LaCrSe3 (R-3) / HSE06 / calculated electronic band gap 0.74 eV
Ga4Al2P3As3 (Pm), +3.6% uniaxial strain along [100] / r2SCAN+D3(BJ) / calculated electronic band gap 1.32 eV
W4Mo3 (No. 139), uniaxial ε_[110] = +2%, ε⊥ = 0 / PBEsol / calculated electronic band gap 0.00 eV
VRu3 (No. 139) / AM05 / calculated electronic band gap 0.00 eV
HfZr3Se12 (Cm), +3% uniaxial strain along [010], other dimensions held / HSE06+D3 / calculated electronic band gap 1.39 eV
Kr (Fm-3m) / B3LYP / calculated electronic band gap 8.81 eV [experimental value: Kr (solid, Fm-3m): band gap = 11.61 eV]
SbSeI (No. 62), biaxially strained by +2.25% in the (001) plane / rev-vdW-DF2 / calculated electronic band gap 1.24 eV [experimental value: unstrained SbSeI (Pnma): band gap = 1.71 eV]
Hf2InP (No. 194) / TPSS / calculated electronic band gap 0.00 eV